| Formula | Space group | Case | Theory | Remark | ω$_{max}$(Γ) [cm-1] | lab value |
|---|---|---|---|---|---|---|
| AsSbSeTe$_{2}$ | #160 | - | PBE+D3(BJ) | without LO-TO splitting | 198 | - |
| TiMoCN | #160 | - | SevenNet-0 (machine-learned potential) | without LO-TO splitting | 517 | - |
| cubic cesium lead bromide | #221 | -0.8% axial strain in the [111] direction | SevenNet-l3i5 (machine-learned potential) | without LO-TO splitting | 75 | - |
| PbZrO3 | Amm2 | -1.5% uniaxial strain along [010] | PET-OMat-S (machine-learned potential) | without LO-TO splitting | 547 | - |
| SnCdZnO$_{3}$ | #44 | - | MACE-MPA-0 (machine-learned potential) | without LO-TO splitting | 409 | - |
| MgSiN2 | R3m | on the lattice of MgGeN2 | PW91 | without LO-TO splitting | 947 | unstrained MgSiN2 (wurtzite-derived orthorhombic, Pna21): highest zone-centre phonon 1026 cm⁻¹ (powder, Raman) |
| InGa2P3 | I-4m2 | -3.6% uniaxial strain along [100] | r2SCAN meta-GGA | without LO-TO splitting | 375 | - |
| BaRu2Bi2 | I4/mmm | - | MACE-MPA-0 (machine-learned potential) | without LO-TO splitting | 151 | - |
| Ba$_{2}$ZrPbO$_{6}$ | #87 | - | DFT (PBEsol) | without LO-TO splitting | 720 | - |
| Li$_{2}$MnCoP$_{2}$ | #115 | biaxially strained by -0.5% in the (001) plane | MACE-MPA-0 (machine-learned potential) | without LO-TO splitting | 356 | - |
| Cu$_{2}$GaScO$_{4}$ | #164 | lattice parameters set to Cu$_{2}$GaAlO$_{4}$ values | DFT (PBEsol) | without LO-TO splitting | 836 | - |
| PtFe | Pm-3m | on the lattice of CoFe | PET-OMat-S (machine-learned potential) | without LO-TO splitting | 305 | - |
| zinc-blende CdTe | F-43m | - | PET-OMat-S+D3(BJ) (machine-learned potential) | without LO-TO splitting | 139 | highest zone-centre phonon 141 cm⁻¹ (Raman scattering) |
| scandium aluminate | #8 | - | MACE-MPA-0+D3(BJ) (machine-learned potential) | without LO-TO splitting | 803 | - |
| lead telluride | - | nanosheet | DFT-LDA | without LO-TO splitting | 133 | - |
| Sc$_{3}$InN$_{4}$ | #12 | biaxially strained by +0.75% in the (001) plane | DFT (PBE) | without LO-TO splitting | 589 | - |
| In$_{2}$SbP | #115 | lattice parameters set to In$_{2}$AsP values | WC | without LO-TO splitting | 330 | - |
| rosiaite (lead metaantimonate) | - | under an applied pressure of 3 GPa | DFT (PBE) | without LO-TO splitting | 634 | - |
| CaBi$_{2}$O$_{4}$ | #74 | - | DFT (PBE) | without LO-TO splitting | 504 | - |
| ZrMoS$_{4}$ | #187 | (0001) biaxial strain, ε$_{∥}$ = -2.4%, ε$_{⊥}$ = 0 | DFT-LDA | without LO-TO splitting | 447 | - |
| 1T-SnSe2 | P-3m1 | - | PET-OMat-S+D3(BJ) (machine-learned potential) | without LO-TO splitting | 247 | - |
| TaNbC2 | P-6m2 | -1.6% biaxial strain in the (0001) plane | PET-OMat-S (machine-learned potential) | without LO-TO splitting | 663 | - |
| MoWO$_{6}$ | #123 | - | DFT (PBE) | without LO-TO splitting | 967 | - |
| SnSi5 | I-4m2 | on the lattice of GeSi5 | GFN1-xTB (tight binding) | without LO-TO splitting | 498 | - |